How well do first-principles methods describe Sr2(VO)3(SeO3)5 (Pnma)?

Volume: lab: 14.57 Å³/atom (293 K, diffraction) | calculated: HSE06+D3 14 Å³/atom; hybrid DFT (HSE06) 14.83 Å³/atom; r²SCAN+rVV10 14.14 Å³/atom; DFT (LDA) 13.33 Å³/atom; B3LYP 15.39 Å³/atom; PBE+U 15.34 Å³/atom; BLYP 16.02 Å³/atom; DFT-PBEsol 14.21 Å³/atom; r²SCAN+U 14.56 Å³/atom; revPBE+D3 14.49 Å³/atom; PBE+D3 14.47 Å³/atom; DFT (r2SCAN) 14.54 Å³/atom; DFT-PBE 15.29 Å³/atom; PBE0 14.8 Å³/atom